With r2SCAN, we obtain for substitutional beryllium in diamond-cubic Ge (1 in 32) an a of 5.646 Å, an average distance from the impurity site to the 4 nearest atoms of 2.260 Å and a change in cell volume per atom of -1.547 %.

With HSE06, we obtain for CsRbIn₂O₂ (Cm, No. 8) an a of 14.14 Å, a lattice constant b of 3.599 Å, a unit-cell parameter c of 6.619 Å, a density of 4.914 g/cm³, a nearest-neighbor distance averaged over all atoms of 2.460 Å and a cell angle beta (conventional cell) of 105.6 °.

With r2SCAN+rVV10, we obtain for CrGe₂F₆ (P1̄, No. 2) an a of 4.870 Å, a lattice constant b of 4.930 Å, a unit-cell parameter c of 6.215 Å, a density of 3.695 g/cm³, a nearest-neighbor distance averaged over all atoms of 1.874 Å and a mean interlayer distance of 6.197 Å.

With r2SCAN, we obtain for Ga₂Al₂AsSb₃ (Pmm2, No. 25) an a of 4.271 Å, a lattice constant b of 8.543 Å and a unit-cell parameter c of 6.027 Å.

Calculations on SrRu₂O₆ (P3̄1m, No. 162) with r2SCAN yield an a of 5.258 Å and a unit-cell parameter c of 5.107 Å. Experiment gives SrRu2O6 (P-31m) a = 5.206, c = 5.235 Å (295 K, powder diffraction).

With r2SCAN, we obtain for an arsenic dopant on a germanium site in FeB-type ZrGe (1 in 16) an a of 7.091 Å, a lattice constant b of 3.927 Å, a unit-cell parameter c of 5.409 Å, an average distance from the impurity site to the 9 nearest atoms of 2.810 Å and a change in cell volume per atom of 0.126 %.

With r2SCAN, we obtain for BaCaAu₂ (P4/mmm, No. 123) an a of 3.821 Å and a unit-cell parameter c of 7.502 Å.

With r2SCAN, we obtain for IrCo₃Si₂ (Pmc2₁, No. 26) an a of 3.731 Å, a lattice constant b of 6.977 Å and a unit-cell parameter c of 5.265 Å.

With r2SCAN, we obtain for substitutional lead in Si-III (1 in 64) an a of 6.672 Å, an average distance from the impurity site to the 4 nearest atoms of 2.640 Å and a change in cell volume per atom of 1.110 %.

Calculations on Ag₃Cu₄ (Fmmm, No. 69) with r2SCAN yield an a of 4.028 Å, a lattice constant b of 4.033 Å, a unit-cell parameter c of 24.12 Å, a density of 9.793 g/cm³, a nearest-neighbor distance averaged over all atoms of 2.586 Å and a mean bond length at the Cu site for 8-fold coordination of 2.523 Å.

With PBEsol, we obtain for a calcium dopant on a magnesium site in spinel Mg₂VO₄ (1 in 8) an a of 8.415 Å, an average distance from the impurity site to the 6 nearest atoms of 2.232 Å and a change in cell volume per atom of 3.197 %.

With r2SCAN, we obtain for a boron dopant on a nitrogen site in Ti₃InN (Cmmm, No. 65) (1 in 6) an a of 8.492 Å, a lattice constant b of 11.74 Å, a unit-cell parameter c of 3.105 Å, an average distance from the impurity site to the 6 nearest atoms of 2.150 Å and a change in cell volume per atom of 1.360 %.

Calculations on Ba2In2O5 (Ima2) with HSE06 yield an a of 16.61 Å, a lattice constant b of 6.145 Å and a unit-cell parameter c of 5.979 Å. Experiment gives Ba2In2O5 (Ima2) a = 16.754, b = 6.105, c = 5.973 Å (diffraction, on the paper's own axes).

With r2SCAN, we obtain for a chromium dopant on an iron site in Fe₂PtPdSi₂ (P4mm, No. 99) (1 in 8) an a of 3.563 Å, a unit-cell parameter c of 6.250 Å, an average distance from the impurity site to the 8 nearest atoms of 2.510 Å and a change in cell volume per atom of 1.421 %.

With r2SCAN, we obtain for TiZrCN (R3m) an a of 3.170 Å and a unit-cell parameter c of 15.49 Å.

With r2SCAN, we obtain for Mg substituting for Zn (site 1 of 2) in Cd4Zn2STe5 (P1) (1 in 6) an a of 4.459 Å, a lattice constant b of 8.929 Å, a unit-cell parameter c of 9.992 Å, an average distance from the impurity site to the 4 nearest atoms of 2.794 Å and a change in cell volume per atom of 0.954 %.